cubic HfO2 [Fm-3m] / r²SCAN / shear modulus G 123 GPa / Young modulus 321 GPa [experiment: HfO2 (P21/c): shear modulus = 109.2 GPa (powder, sonic resonance at room temperature); HfO2 (monoclinic, P21/c): Young's modulus = 246 GPa (ceramic, 298 K)]
WCo5Ir2B2 [C2/m] / r²SCAN / shear modulus G 124 GPa / Young modulus 323 GPa
Na8ZnMn2O3F8 [P3m1] / r²SCAN+U / shear modulus G 28 GPa / Young modulus 74 GPa
BiRuO3 [Cc] / r²SCAN / shear modulus G 51 GPa / Young modulus 136 GPa
LaNi2Al5 [Immm] / r²SCAN / shear modulus G 67 GPa / Young modulus 164 GPa
Ba2Ag2PbBi2Te4 [P-3m1] / r²SCAN+rVV10 / shear modulus G 14 GPa / Young modulus 38 GPa
In2HfTi2Mo4S14 [P312] / GGA-PBEsol / shear modulus G 18 GPa / Young modulus 45 GPa
Cu3PtO4 [Pmna] / r²SCAN+U+rVV10 / shear modulus G 37.4 GPa / Young modulus 105 GPa